Computed values

According to GGA-PBE, Cu2GaAlO4 (space group C2/m) has a computed band gap of 1.27 eV. When CuAl0.5Ga0.5O2 (alloy, R-3m) is measured, the band gap is 2.84 eV (optical absorption). According to MACE-MPA-0 (machine-learned potential), AgLi6BiO6 (space group R-3m) (remark: without LO-TO splitting) has a top optical phonon of 579 cm-1. At the GW (G₀W₀@LDA) level, MoSTe (space group P-3m1) (biaxially strained by -0.8% in the (0001) plane) shows a computed band gap of 0.60 eV. According to GGA-PBE, low clinoenstatite MgSiO3 (+1.12% shear deformation between [010] and [001]) has a computed smallest direct gap of 4.686 eV. Experimentally, unstrained MgSiO3 (enstatite, Pbca) has a band gap of 8.8 eV (300 K, normal-incidence specular reflectance). At the MACE-MPA-0 (machine-learned potential) level, CaHf2O5 (calcium hafnium oxide) (space group Cmcm) shows a volume of 14.8 Å³/atom. At the CHGNet 0.3.0 (machine-learned potential) level, delta-WN (space group P-6m2) (biaxially strained by +3% in the (0001) plane) shows a volume of 10.6 Å³/atom. In the lab, unstrained WN (P-6m2) shows a volume of 10.23 Å³/atom (diffraction). At the GGA-PBEsol level, RbTi2CP (space group P4mm) (remark: without LO-TO splitting) shows a top optical phonon of 588 cm-1. According to PBE+D3(BJ), PtS2 (platinum sulfide) (space group P-3m1) (biaxially strained by +2% in the (0001) plane) has a strain normal to the (0001) plane of -2.921 %. According to GGA-PBEsol, TaNbP2 (tantalum niobium phosphide) (space group Imm2) (biaxially strained by +0.5% in the (010) plane) has an energy relative to the unstrained cell of 0.864 meV/atom and a mean in-plane stress, positive in tension of 1.748 GPa. According to r²SCANh, Cs2Cu2TiSe4 (cesium copper titanium selenide) (space group P42/mcm) has a computed smallest direct gap of 2.502 eV. At the GGA-PBEsol level, InGa2AsSb2 (space group Cm) (uniaxial [100] strain of +2.4%, laterally clamped) shows a mean distance to the nearest neighbour of 2.586 Å, a shortest distance from Sb to its first shell of neighbours of 2.632 Å and a longest distance from Sb to its first shell of neighbours of 2.851 Å. At the GLLB-SC level, PbZrO3 (space group Amm2) (-0.8% biaxial strain in the (010) plane) shows a computed band gap of 4.76 eV. According to DFT-LDA, a sheet of MoSSe has a lowest optical phonon at the zone centre (negative if imaginary) of 132.4 cm⁻¹. According to GGA-PBEsol, CdZnGa4O8 (space group F-43m) (-3.6% biaxial strain in the (110) plane, other dimensions held) (remark: doubtful) has a hole mass (harmonic mean over directions) of 1.892 m_e. According to DFT-LDA, MgGeV2O8 (space group Amm2) (at the lattice parameters of MgSiV2O8) has a computed smallest direct gap of 0.670 eV. According to PET-MAD-S 1.6 (machine-learned potential), TaWMoP3 (tantalum tungsten molybdenum phosphide) (space group Cm) (biaxially strained by -3% in the (100) plane) has an energy relative to the unstrained cell of 31.59 meV/atom and a mean in-plane stress, positive in tension of -12.09 GPa.